Simulation summary

Q: What does MACE-MPA-0 (machine-learned potential) give for Sr3Fe2O5 [Immm] (-1% biaxial strain in the (001) plane)?
A: The volume per atom is 15.0 Å^3/atom.

Q: What does BLYP give for CaCuNiP2 [I-4m2]?
A: The density of electronic states g(E) within roughly 0.2 eV on either side of the Fermi level is 0.299 states/eV per atom.

Q: What does PBE+D3(BJ) give for Ti₂HfS₅Se [#156]?
A: The D_calc is 4.803 g/cm^3, the average nearest-neighbor distance ⟨dNN⟩ is 2.471 Å, the cell parameter a is 3.472 Å, the c lattice constant is 17.00 Å and the average nearest-neighbor distance at the 6-coordinate Ti site is 2.462 Å.

Q: What does DFT (PBEsol) give for Al₂Cu₂S₃Se [#5]?
A: The volume per atom is 18.9 Å^3/atom.

Q: What does EAM (force field) give for Al₅Ag [#12]?
A: The VRH shear modulus G is 27.23 GPa, the VRH Young's modulus is 74.28 GPa, the VRH Poisson's ratio is 0.364, the polycrystalline longitudinal sound velocity is 5.613 km s⁻¹, the transverse elastic wave velocity in the polycrystal is 2.598 km s⁻¹ and the θD^el is 341.2 K.

Task: estimate the Stillinger-Weber (force field) result for Hg2ZnS2Se [Cm].
Answer: volume per atom 24.2 Å^3/atom

Task: estimate the PBE+D3(BJ) result for Sn₂HfS₆ [#12] (at 3 GPa).
Answer: cell parameter a 12.62 Å, b-axis length 3.600 Å, c lattice constant 8.429 Å, D_calc 5.395 g/cm^3, average nearest-neighbor distance ⟨dNN⟩ 2.541 Å and d_min(S–first shell) 2.527 Å

Q: What does DFT (PBEsol) give for TiZrMn₂O₆ [#146] (+3.6% biaxial strain in the (0001) plane) (remark: not the ground state)?
A: The perpendicular strain ε⊥ along the (0001) normal is -3.327 %.

Experiment gives unstrained BN (P63/mmc) a volume of 9.04 Å³/atom (diffraction).
Q: What does r²SCAN+rVV10 give for hexagonal BN (+1.5% biaxial strain in the (0001) plane)?
A: The volume per atom is 9.1 Å^3/atom.

Q: What does DFT (PBE) give for AgGeN [#186]?
A: The ΔHf is 0.31 eV/atom.

Task: estimate the DFT (PBEsol) result for Ca2ZrPbO6 [Fm-3m].
Answer: ΔHf -2.39 eV/atom

Experimentally, unstrained GaAs (zinc blende, F-43m) has an electron mass of 0.067 m_e (0 K).
Task: estimate the DFT (PBE) result for zinc-blende GaAs [F-43m] (-1.2% biaxial strain in the (110) plane) (remark: doubtful: the gap is so narrow that the bands may be inverted).
Answer: electron effective mass m* 0.02 m_0

Q: What does PBE0@PBE give for Ba3SrO4 [Pm-3m]?
A: The theoretical lowest direct band-gap energy E_dir is 4.410 eV.

Task: estimate the PBEsol+U result for a free-standing 2D crystal of ordered W₀.₅Mo₀.₅O₃.
Answer: mh* (harmonic average over directions) 1.221 m_0

Task: estimate the DFT (PBE) result for RuIr2 [P-3m1].
Answer: cell parameter a 2.715 Å, c lattice constant 6.678 Å, D_calc 18.91 g/cm^3 and average nearest-neighbor distance ⟨dNN⟩ 2.695 Å

Task: estimate the r2SCAN meta-GGA result for Nb₂Cr₂BaO₉ [#36].
Answer: maximum local spin moment 2.920 μ_B

Q: What does DFT-LDA give for Al₂ScLaO₆ [#44]?
A: The theoretical lowest direct band-gap energy E_dir is 3.668 eV.

Q: What does DFT (PBE) give for CaSrHf2O6 [P4/mmm] (at 3 GPa)?
A: The electron effective mass m* is 0.49 m_0.

Task: estimate the r2SCAN meta-GGA result for In₂BP₃ [#156].
Answer: ΔHf 0.00 eV/atom

Q: What does DFT (PBE) give for AlGa₂P₃ [#44]?
A: The cell parameter a is 3.895 Å, the b-axis length is 11.68 Å, the c lattice constant is 5.504 Å, the D_calc is 3.439 g/cm^3 and the average nearest-neighbor distance ⟨dNN⟩ is 2.382 Å.

Q: What does DFT (PBEsol) give for TiC2 [P6/mmm]?
A: The theoretical bandgap is 0.00 eV.

Task: estimate the PBE+D3(BJ) result for ReTiS₂Se₂ [#187].
Answer: volume per atom 18.5 Å^3/atom

Task: estimate the DFT (PBEsol) result for Ga₂B₃P₅ [#44] (-2.4% uniaxial strain along [001]).
Answer: cell parameter a 3.436 Å, b-axis length 17.28 Å, c lattice constant 4.856 Å, D_calc 3.764 g/cm^3, average nearest-neighbor distance ⟨dNN⟩ 2.043 Å and d_min(P–first shell) 1.981 Å

Q: What does DFT (PBEsol) give for CuCoFeCr [#216] (remark: doubtful)?
A: The volume per atom is 11.5 Å^3/atom.

Q: What does DFT (PBE) give for Ni₅Co₆Rh [#156] (+1.6% uniaxial strain along [0001])?
A: The average transverse strain is -0.356 %.

Q: What does DFT (PBEsol) give for AgGaSeTe [Cc] (+1.2% biaxial strain in the (001) plane)?
A: The longest Se–neighbour distance in the first coordination sphere is 2.619 Å and the perpendicular strain ε⊥ along the (001) normal is -1.707 %.

Experiment gives unstrained CuO (C2/c) a volume of 9.85 Å³/atom (diffraction).
Task: estimate the AM05 result for CuO [#131] (+1% uniaxial strain along [110]).
Answer: volume per atom 10.8 Å^3/atom

In experiments on BaH2 (Pnma), the volume is 18.54 Å³/atom (diffraction).
Task: estimate the DFT (PBE) result for orthorhombic BaH₂.
Answer: volume per atom 18.8 Å^3/atom

Q: What does WC give for alpha-LiGaO2 [R-3m] (+2.4% uniaxial strain along [11-20], other dimensions held)?
A: The electron effective mass m* is 0.38 m_0.

Q: What does DFT-LDA give for In₂RuLi [#225] (+3% biaxial strain in the (110) plane)?
A: The density of electronic states g(E) within roughly 0.2 eV on either side of the Fermi level is 0.496 states/eV per atom, the average Fermi velocity is 6.375 10⁵ m/s, the strain energy is 18.01 meV/atom and the mean in-plane stress (negative in compression) is 5.692 GPa.

Task: estimate the DFT (PBE) result for ordered Ba₀.₅Sr₀.₅F₂ [#166].
Answer: volume per atom 18.6 Å^3/atom

Experimentally, PdCo (alloy, Fm-3m) has a saturation moment per atom of 1.165 μB (magnetic induction).
Task: estimate the DFT (PBE) result for PdCo [#74].
Answer: net spin moment 1.08 μ_B/atom